Simulation summary

Calculations on nickel phosphorus trisulfide (space group R-3) with HSE yield a theoretical VBM–CBM gap of 2.93 eV. Experiment gives NiPS3 (C2/m) a band gap of 1.6 eV. Calculations on C18H28N4O8 (space group P-1) with HSE yield a theoretical VBM–CBM gap of 6.06 eV. With r²SCAN, we obtain for Ta4NbRu3 (space group P4/mmm) a theoretical VBM–CBM gap of 0.00 eV. Calculations on LaPdBi (space group P63mc) with HSE yield a theoretical VBM–CBM gap of 0.00 eV. Measurements on LaPdBi (F-43m) find a band gap of 0.05 eV (polycrystal, thermal activation of resistivity above room temperature). Calculations on CrSe3 (space group P21/c) with HSE yield a theoretical VBM–CBM gap of 1.54 eV. With HSE, we obtain for CsRbMoO4 (space group P21/m) a theoretical VBM–CBM gap of 6.12 eV. Calculations on Rb3LiU3Se8 (space group R-3m) with HSE yield a theoretical VBM–CBM gap of 2.24 eV. With HSE, we obtain for OsCl3F (space group Pmma) a theoretical VBM–CBM gap of 2.24 eV. Calculations on Sr3Fe2GeO9 (space group P-3m1) with HSE yield a theoretical VBM–CBM gap of 0.00 eV. Calculations on Ta2Mn (space group I4/mmm) with r²SCAN yield a theoretical VBM–CBM gap of 0.00 eV. Calculations on C15H13N3O5 (space group P-1) with HSE yield a theoretical VBM–CBM gap of 2.67 eV. With r²SCAN+U, we obtain for NaNpBr4 (space group Imma) a theoretical VBM–CBM gap of 2.78 eV. With r²SCAN, we obtain for AuTaS3 (space group Pnma) a theoretical VBM–CBM gap of 0.46 eV. Calculations on trivanadium pentoxide (space group P-1) with HSE yield a theoretical VBM–CBM gap of 1.76 eV. Measurements on V3O5 (P2/c) find an optical gap of 0.62 eV (298 K). With HSE, we obtain for Hf2TeS6 (space group C2/m) a theoretical VBM–CBM gap of 1.75 eV. Calculations on Mg2UMoO6 (space group R3) with HSE yield a theoretical VBM–CBM gap of 2.54 eV.